{"formula": "NbWS3Se", "sg": "P3m1", "case": "-1.2% biaxial strain in the (0001) plane", "xc": "GFN1-xTB (tight binding)", "V/N [Å^3/atom]": 16.7}
{"formula": "PbSnS2", "sg": "R-3m, #166", "xc": "SCAN", "V/N [Å^3/atom]": 25.4}
{"formula": "ordered Sc0.75Ga0.25N", "sg": "Fmmm, #69", "xc": "PBEsol", "V/N [Å^3/atom]": 10.8}
{"formula": "GaB3N2As2", "sg": "P3m1", "xc": "PBEsol", "V/N [Å^3/atom]": 11.2}
{"formula": "4H-ZnS", "sg": "P63mc", "case": "-1.5% biaxial strain in the (0001) plane", "xc": "PBEsol", "V/N [Å^3/atom]": 18.9, "measured": "unstrained ZnS (4-layer polytype, P63mc): volume = 19.81 Å³/atom (diffraction)"}
{"formula": "Al8P2As3Sb3", "sg": "P3m1, #156", "case": "under uniaxial strain of +1.2% in the [0001] direction", "xc": "PET-MAD-S 1.6 (machine-learned potential)", "V/N [Å^3/atom]": 24.8}
{"formula": "Co4MgGe", "sg": "P-6m2", "case": "at 5 GPa", "xc": "MACE-MPA-0 (machine-learned potential)", "V/N [Å^3/atom]": 11.8}
{"formula": "ordered Sn0.5Ge0.5Pb2", "sg": "P3m1, #156", "case": "at a pressure of 1 GPa", "xc": "MACE-MPA-0 (machine-learned potential)", "V/N [Å^3/atom]": 36.6}
{"formula": "rock-salt InAs", "xc": "GFN1-xTB (tight binding)", "V/N [Å^3/atom]": 19.5, "measured": "InAs (F-43m): volume = 27.79 Å³/atom (diffraction)"}
{"formula": "Cd3ZnSSe3", "sg": "Cm, #8", "case": "biaxial ε_∥ = +1%, (001) plane", "xc": "PBE", "V/N [Å^3/atom]": 27.8}
{"formula": "CdSnN2", "sg": "P3m1, #156", "case": "at a pressure of 3 GPa", "xc": "PET-OMat-S (machine-learned potential)", "V/N [Å^3/atom]": 16.0}
{"formula": "Ge3Si", "sg": "P-6m2", "case": "+1% uniaxial strain along [0001]", "xc": "LDA", "V/N [Å^3/atom]": 22.0}